Simulation summary

## LaSc2AlN4 (space group P2/m)
PET-OMAD-S (machine-learned potential) results
remark: without LO-TO splitting
highest-frequency Γ mode without LO–TO splitting: 658 cm-1

## CoGa2O4 (space group Fd-3m)
SevenNet-0+D3(BJ) (machine-learned potential) results
volume: 10.6 Å³ per atom

## CaCd2P2 (space group P-3m1), +1% biaxial strain in the (0001) plane
PBE+D3 results
conduction-band effective mass: 0.11 m_0

## monoclinic ordered Sn0.5Ge0.5S0.25Se0.75 (space group Pm), under biaxial strain of -3% in the (001) plane
vdW-DF-cx results
remark: doubtful: the gap is so narrow that the bands may be crossed or inverted
calculated Eg: 0.07 eV

## trigonal Ge5C3 (space group P3m1)
PET-OMAD-S (machine-learned potential) results
volume: 14.7 Å³ per atom

## cubic Ag2O, under uniaxial strain of +1.6% in the [110] direction
DFT-PBE results
ρ: 6.915 g/cm^3
average nearest-neighbour interatomic distance: 2.083 Å
minimum first-shell distance around O: 2.081 Å
longest O bond length in the first coordination shell: 2.085 Å
mean strain normal to the load axis: -0.798 %
expt.: unstrained Ag2O (Pn-3m): density 7.14 g/cm³ (298 K)

## hexagonal molybdenum rhenium selenide (MoReSe4) (space group P-6m2)
DFT (LDA) results
near-Fermi-level density of states (DOS, window half-width ≈ 0.2 eV): 0.560 states/eV per atom

## orthorhombic indium silver oxide (InAgO) (space group Pma2), +1.6% axial strain along [010] at fixed cross-section
optB88-vdW results
near-Fermi-level density of states (DOS, window half-width ≈ 0.4 eV): 0.147 states/eV per atom

## trigonal ordered In0.125Ga0.875Se0.875S0.125 (space group P3m1), under uniaxial strain of +1% in the [11-20] direction
SevenNet-0+D3(BJ) (machine-learned potential) results
strain energy Es: 0.541 meV/atom
uniaxial stress (+ tensile, − compressive): 0.686 GPa

## rhombohedral gold copper vanadium oxide (AuCu3V4O12) (space group R-3)
PBE+U results
ΔHf: -1.68 eV per atom

## rhombohedral gallium scandium aluminum oxide (Ga2ScAlO6) (space group R3), ordered R3 structure with 12% unlike-atom pairs
SevenNet-0 (machine-learned potential) results
relative energy taking the R3 atomic ordering with 75% unlike-species pairs as zero: 2.335 meV/atom

## rhombohedral NaNCO (space group R3m)
DFT (LDA) results
calculated Eg: 4.18 eV

## Tl3AsS3 (space group R3m)
DFT-PBEsol results
volume: 25.7 Å³ per atom
expt.: volume 26.41 Å³/atom (diffraction)

## trigonal PbSi3C4 (space group P3m1)
PET-OMat-S (machine-learned potential) results
bulk modulus K: 164 GPa

## orthorhombic ordered LiCl0.75Br0.25 (space group Cmmm)
PET-OMAD-S (machine-learned potential) results
volume: 17.2 Å³ per atom

## rhombohedral lanthanum chromium nickel oxide (La2CrNiO6) (space group R-3)
PBE+U results
a-axis lattice constant: 5.596 Å
lattice parameter c: 13.34 Å

## MgGe2WO5 (space group P3m1)
vdW-DF-cx results
remark: doubtful
near-Fermi-level density of states (DOS, window half-width ≈ 0.2 eV): 0.385 states/eV per atom

## orthorhombic Al3PAsSb (space group Imm2)
DFT-PBEsol results
volume: 23.9 Å³ per atom

## monoclinic ordered GaP0.5As0.5 (space group Cm), +1.6% axial strain along [001] at fixed cross-section
MACE-MPA-0 (machine-learned potential) results
strain energy Es: 2.223 meV/atom
uniaxial stress (+ tensile, − compressive): 1.972 GPa

## monoclinic Sc2Si2O7 (space group P21/m)
DFT-r2SCAN results
ΔHf: -3.38 eV per atom

## trigonal ordered Ga0.5Al0.5N (space group P3m1), under biaxial strain of -2% in the (0001) plane
HSE06@PBE results
calculated Eg: 3.97 eV

## HfSTe, sheet
DFT-PBEsol results
lowest zone-center optical phonon frequency (negative if imaginary): 90.66 cm-1

## orthorhombic ordered Zr0.25Ti0.75Si0.5Ge0.5 (space group Pmm2), at 16 gigapascals
DFT-PBE results
a-axis lattice constant: 3.665 Å
cell length b: 7.528 Å
lattice parameter c: 4.220 Å
ρ: 6.223 g/cm^3
average nearest-neighbour interatomic distance: 2.604 Å
minimum first-shell distance around Zr: 2.682 Å

## anti-CdCl2-type Cs2O, under biaxial strain of -0.75% in the (0001) plane
DFT-r2SCAN results
volume: 34.2 Å³ per atom
expt.: unstrained Cs2O (R-3m): volume 33.10 Å³/atom (diffraction)